First-principles data

rVV10 run on orthorhombic CuGeO₃ (remark: not the ground state) finished: V/N = 12.3 A^3/atom [measured: volume = 11.98 Å³/atom (diffraction)]